Within LDA, TaWRu$_{3}$ (Cmcm) is found to have a formation energy of 0.03 eV per atom. Within rVV10, Se$_{4}$O$_{9}$ (R$\bar{3}$) (-3% (0001) biaxial strain, out-of-plane dimension fixed) is found to have a lowest optical phonon at the zone centre (negative if imaginary) of 72.48 cm⁻¹. Within AM05, AuPd$_{4}$In (P3m1) is found to have a density of states within about 0.2 eV of the Fermi level of 1.018 states/eV per atom. Within HSEsol, Cu2CrGaO4 (C2/m) is found to have a theoretical band gap of 2.88 eV. When CuGa0.5Cr0.5O2 (alloy, rhombohedral delafossite, R-3m) is measured, the band gap is 2.79 eV (film, 300 K, UV-Vis transmittance). RhSn2 (Fm-3m) (on the lattice of PtSn2) was studied in PBEsol+DMFT, where its theoretical band gap equals 0.00 eV. When unstrained RhSn2 (C16, I4/mcm) is measured, the band gap is 0 eV (a metal, no gap). SnPbSSe (Cm) was studied in PBEsol, where its formation energy equals -0.50 eV per atom. Within r2SCAN, ScNbO4 (P21/c) (remark: doubtful) is found to have a mean electron effective mass of 0.72 electron masses. TiNiCuAl (F$\bar{4}$3m) (-1% biaxial strain parallel to (001)) was studied in vdW-DF-C09, where its density of states within about 0.2 eV of the Fermi level equals 0.506 states/eV per atom, its mean Fermi velocity equals 3.117 10⁵ m/s, its energy relative to the unstrained cell equals 1.268 meV/atom and its mean in-plane stress, positive in tension equals -1.540 GPa. HgGa$_{2}$PbBr$_{4}$ (C2/m) was studied in PBEsol, where its mean electron effective mass equals 0.29 electron masses. Within PBEsol, HgMg3STe3 (Amm2) is found to have a mean electron effective mass of 0.10 electron masses. Cu2GaAlS3Se (P1) was studied in r2SCAN, where its mean electron effective mass equals 0.20 electron masses. CsAg$_{2}$RhF$_{6}$ (R$\bar{3}$) (+0.8% axial strain in the [11$\bar{2}$0] direction) was studied in HSE06, where its theoretical smallest direct gap equals 4.062 eV.